First-principles data

PBE0@PBE run on CuPt-ordered AsGa₂P [R3m], neutral point defect As_Ga (next to 3 As and 1 P), 28-atom host supercell (remark: doubtful) finished: calculated width of the largest electronic gap close to EF = 1.096 eV [lab value: undoped AsGa2P (alloy, F-43m): band gap = 2.0 eV (300 K)]
DFT (r2SCAN) run on (010)-oriented B27 titanium monosilicide surface, film thickness 5.4 Å finished: vacuum work function = 4.13 eV
DFT (PBEsol) run on tetragonal Pd₅Ti₃ [P4/mmm], point defect Sc_Ti (next to 10 Pd and 4 Ti), 1 out of 12 finished: cell parameter a = 3.266 Å, unit-cell parameter c = 11.39 Å, average of the 14 shortest interatomic distances from the doping site = 2.921 Å, change in cell volume per atom = 0.836 %
DFT (r2SCAN) run on TiMo [Cmmm], neutral Mo vacancy, 32-atom cell, Ti-rich finished: formation energy E_f = 2.86 eV
DFT (PBE) run on trigonal Al₃Ga₂InSb₆ [P31m] finished: cell volume per atom = 31.1 Å³ per atom
LAK run on KICl2 [P21/c], neutral Cl-on-I antisite (3-fold site), 32-atom cell, from the pure elements (remark: doubtful: it includes the strain energy of another functional's geometry) finished: formation energy E_f = 0.63 eV
DFT (PBEsol) run on orthorhombic LaAlO₃ (LAO) [Imma], point defect Zn_Al, 1 out of 8 finished: total spin moment per cell = 1 μ_B, largest atomic spin magnetic moment = 0.117 μ_B
DFT (PBEsol) run on (010)-oriented orthorhombic Al₂GaP₃ surface [Imm2], film thickness 5.8 Å finished: surface energy per unit area = 1.09 J/m2